First-principles data

With DFT-r2SCAN, we obtain for half-Heusler HfCoSb a phonon cutoff frequency of 287 cm^-1, a maximum longitudinal phonon frequency at the Gamma point of 287 cm^-1, a ⟨ω_ph⟩ of 174 cm^-1, a θ_D (from mean phonon frequency) of 333 K, a width of the widest forbidden frequency range between phonon bands of 15 cm^-1 and a zero-point energy of 32.3 meV/atom. In the lab, HfCoSb (F-43m) shows a Debye temperature of 340 K (polycrystal, from elastic constants, from speeds of sound). With DFT-r2SCAN, we obtain for wurtzite gallium monophosphide (space group P6_3mc) a phonon cutoff frequency of 396 cm^-1, a maximum longitudinal phonon frequency at the Gamma point of 396 cm^-1, a ⟨ω_ph⟩ of 251 cm^-1, a θ_D (from mean phonon frequency) of 481 K, a width of the widest forbidden frequency range between phonon bands of 86 cm^-1 and a zero-point energy of 46.6 meV/atom. When GaP (zincblende, F-43m) is measured, the zone-centre LO phonon is 403 cm⁻¹ (Raman) and the Debye temperature is 450 K. Calculations on hafnium tungstate (HfW2O8) (space group P2_13) with DFT-r2SCAN yield a phonon cutoff frequency of 1046 cm^-1, a ⟨ω_ph⟩ of 379 cm^-1, a θ_D (from mean phonon frequency) of 727 K, a width of the widest forbidden frequency range between phonon bands of 356 cm^-1, a zero-point energy of 70.5 meV/atom and a mass-specific isochoric heat capacity at 298 K of 0.303 J/(g K). Calculations on C15b ZrNi5 with DFT-r2SCAN yield a phonon cutoff frequency of 398 cm^-1, a ⟨ω_ph⟩ of 191 cm^-1, a θ_D (from mean phonon frequency) of 367 K, a width of the widest forbidden frequency range between phonon bands of 24 cm^-1, a zero-point energy of 35.6 meV/atom and a mass-specific isochoric heat capacity at 298 K of 0.359 J/(g K). As measured, it has a Debye temperature of 485 K (AuBe5 type). With DFT-r2SCAN, we obtain for hexagonal gadolinium trihydroxide a phonon cutoff frequency of 3805 cm^-1, a maximum longitudinal phonon frequency at the Gamma point of 3805 cm^-1, a ⟨ω_ph⟩ of 869 cm^-1, a θ_D (from mean phonon frequency) of 1667 K, a width of the widest forbidden frequency range between phonon bands of 2974 cm^-1 and a zero-point energy of 161.6 meV/atom. Calculations on MgCr4Se8 (space group F-43m) with DFT-r2SCAN (remark: may be too low, without LO-TO splitting) yield a phonon cutoff frequency of 319 cm^-1. With DFT-r2SCAN, we obtain for aragonite-type lead(II) carbonate a phonon cutoff frequency of 1508 cm^-1, a maximum longitudinal phonon frequency at the Gamma point of 1508 cm^-1, a ⟨ω_ph⟩ of 486 cm^-1, a θ_D (from mean phonon frequency) of 932 K, a width of the widest forbidden frequency range between phonon bands of 409 cm^-1 and a zero-point energy of 90.4 meV/atom. With DFT-r2SCAN, we obtain for Sr3La4O9 (space group R3) a phonon cutoff frequency of 599 cm^-1, a maximum longitudinal phonon frequency at the Gamma point of 599 cm^-1, a ⟨ω_ph⟩ of 229 cm^-1, a θ_D (from mean phonon frequency) of 439 K, a width of the widest forbidden frequency range between phonon bands of 13 cm^-1 and a zero-point energy of 42.5 meV/atom. With r2SCAN+rVV10, we obtain for CuZrF6·4H2O (space group P2_1/c) a phonon cutoff frequency of 3587 cm^-1, a maximum longitudinal phonon frequency at the Gamma point of 3587 cm^-1, a ⟨ω_ph⟩ of 866 cm^-1, a θ_D (from mean phonon frequency) of 1661 K, a width of the widest forbidden frequency range between phonon bands of 1761 cm^-1 and a zero-point energy of 161.0 meV/atom. Calculations on MgTiN2 (space group I41/amd) with DFT-r2SCAN (remark: has imaginary modes; may be too low, without LO-TO splitting) yield a phonon cutoff frequency of 712 cm^-1. With DFT-r2SCAN, we obtain for RbAu(SeO4)2 (space group C2/m) a phonon cutoff frequency of 996 cm^-1, a maximum longitudinal phonon frequency at the Gamma point of 996 cm^-1, a ⟨ω_ph⟩ of 369 cm^-1, a θ_D (from mean phonon frequency) of 707 K, a width of the widest forbidden frequency range between phonon bands of 108 cm^-1 and a zero-point energy of 68.6 meV/atom. With r2SCAN+U, we obtain for BaGd2NiO5 (space group Immm) a phonon cutoff frequency of 763 cm^-1, a maximum longitudinal phonon frequency at the Gamma point of 763 cm^-1, a ⟨ω_ph⟩ of 269 cm^-1, a θ_D (from mean phonon frequency) of 515 K, a width of the widest forbidden frequency range between phonon bands of 137 cm^-1 and a zero-point energy of 49.9 meV/atom.